{"compound": "chalcopyrite copper gallium sulfide", "method": "HSE06", "average volume per atom [Å^3/atom]": 18.9, "experiment": "volume 18.75 Å³/atom (diffraction)"}
{"compound": "RaHfSe3", "space_group": "Pnma", "method": "r2SCAN", "average volume per atom [Å^3/atom]": 29.9}
{"compound": "perovskite lanthanum vanadite", "space_group": "Pnma, No. 62", "method": "r2SCAN", "average volume per atom [Å^3/atom]": 12.0, "experiment": "volume 12.08 Å³/atom (diffraction)"}
{"compound": "trigonal Co3Ni2CuTe2 (cobalt nickel copper telluride)", "space_group": "P3m1, No. 156", "method": "r2SCAN", "average volume per atom [Å^3/atom]": 16.9}
{"compound": "CsLaIr4Ge4", "space_group": "P4/nmm", "method": "PBEsol", "average volume per atom [Å^3/atom]": 21.3}
{"compound": "orthorhombic Ni-Pt-Cu compound Ni3Pt13Cu2", "space_group": "Cmmm, No. 65", "method": "r2SCAN", "average volume per atom [Å^3/atom]": 14.2}
{"compound": "monoclinic Tl2CeO3 (thallium cerium oxide)", "space_group": "C2/m, No. 12", "method": "r2SCAN", "average volume per atom [Å^3/atom]": 18.7}
{"compound": "tetragonal aluminum antimonate (AlSbO4)", "space_group": "I41md, No. 109", "method": "r2SCAN", "average volume per atom [Å^3/atom]": 10.2}